Calculated properties

tetragonal Sn$_2$SeO$_5$ (P$\bar{4}$2$_1$c); PBEsol; average volume per atom 18.0 Å^3/atom
tetragonal V$_2$B (I4/mcm); HSE06 (remark: doubtful: it includes the strain energy of another functional's geometry); formation energy per atom -0.68 eV per atom
monoclinic ordered Sn$_{0.5}$Ge$_{0.5}$O (Pc), +1% biaxial strain parallel to (010); MGGAC; calculated energy band gap 2.15 eV
rhombohedral Li$_6$WO$_6$ (R$\bar{3}$), in the Li$_6$UO$_6$ lattice; PBEsol; mean nearest-neighbour (NN) spacing 1.980 Å; mean bond length between the W site and its 6 nearest neighbours 1.955 Å
tetragonal SrPdTe (I4$_1$md); vdW-DF2; formation energy per atom -1.13 eV per atom
monoclinic TaTi$_2$S$_2$Se$_4$ (Cm), -1% biaxial strain parallel to (001); HSEsol; N(E) within ~0.2 eV of E$_F$ 0.324 states/eV per atom
Pb4CdS5 (I4/mmm); MACE-MPA-0 (machine-learned potential); average volume per atom 26.3 Å^3/atom
SrAuBi (P-6m2); r²SCAN; single-crystal elastic constant C13 13.44 GPa; single-crystal elastic constant C33 65.17 GPa; single-crystal elastic constant C44 12.80 GPa; ν$_{VRH}$ 0.316; longitudinal wave velocity of the polycrystalline aggregate 2.872 km/s; v$_t$ (polycrystal) 1.489 km/s
tetragonal Zn$_2$HfSe$_4$ (I$\bar{4}$2m); PBEsol (remark: without LO-TO splitting); highest-frequency Γ mode without LO–TO splitting 235 cm⁻¹
rhombohedral CdSnF$_6$ (R$\bar{3}$); PET-MAD-S 1.6 (machine-learned potential); average volume per atom 14.9 Å^3/atom [expt.: volume = 15.06 Å³/atom (diffraction)]
cubic C$_4$H$_{12}$Br$_4$FeAs (F$\bar{4}$3m), at 3 GPa; HSE06+D3 (remark: doubtful); electron effective mass 2.13 m_0
InAg2Sb (P21/m); PET-OMat-S (machine-learned potential); lowest optical phonon frequency at Γ (imaginary shown as negative) 30.42 cm⁻¹